DFT-PBEsol gives a 2D sheet of MoO$_{3}$ (+1.2% biaxial strain in its plane) an ionization energy of 8.54 eV.
DFT-PBEsol predicts that Ge$_{5}$Si [Imm2, orthorhombic] (-0.5% biaxial strain in the (001) plane) has a volume of 22.3 Å³ per atom.
rigid-ion Morse (force field) predicts that rutile GeO$_{2}$ [P4$_{2}$/mnm, tetragonal] has a shear modulus (Hill average) of 164.2 GPa, a Young's modulus (Hill average) of 412.5 GPa, an elastic constant C11 of 435.2 GPa, an elastic constant C12 of 184.1 GPa, an elastic constant C13 of 184.4 GPa and an elastic constant C33 of 576.9 GPa. Measurements on it find a shear modulus of 150 GPa (tetragonal, isotropic average), a Young's modulus of 378 GPa (tetragonal, isotropic average), a C11 of 337.2 GPa (rutile structure, 298 K), a C12 of 188.2 GPa (single crystal, ultrasonics), a C13 of 187.4 GPa (single crystal, ultrasonics) and a C33 of 599.4 GPa (single crystal, ultrasonics).
MACE-MPA-0 (machine-learned potential) gives Ba$_{2}$NbSnO$_{6}$ [P4/mmm, tetragonal] (remark: without LO-TO splitting) a highest zone-center phonon of 497 cm⁻¹.
DFT-PBEsol gives anti-CdI2-type Ta$_{2}$C a density of states within about 0.2 eV of the Fermi level of 0.233 states/eV per atom, a mean Fermi velocity of 4.417 10⁵ m/s, a Drude plasma energy (mean over directions) of 3.580 eV, a Drude plasma energy (in the basal plane) of 3.450 eV, a Drude plasma energy (along c) of 3.827 eV and a resistivity times mean free path, ρλ (mean over directions) of 22.69 10⁻¹⁶ Ω m².
DFT-PBE gives PbAl$_{2}$O$_{4}$ [Ama2, orthorhombic] a density of 5.225 g/cm³, a mean distance to the nearest neighbour of 1.849 Å, a lattice constant a of 8.585 Å, a lattice constant b of 9.319 Å, a lattice constant c of 5.167 Å and a mean distance from the Al site to its 4 nearest neighbours of 1.775 Å. Experimentally, it has a = 8.458, b = 9.234, c = 5.07 Å (diffraction, on the paper's own axes). Experimentally, PbAl2O4 (P21) has a density of 5640 kg/m³.
PW91 predicts that ordered MgS$_{0.5}$Se$_{0.5}$ [P$\bar{4}$m2, tetragonal] (+1% uniaxial strain along [110], other dimensions held) has a calculated band gap of 2.80 eV.
PBE+D3(BJ) gives Nb2W2S7Se [P3m1] (-1.5% uniaxial strain along [1-100]) a volume of 18.1 Å³ per atom.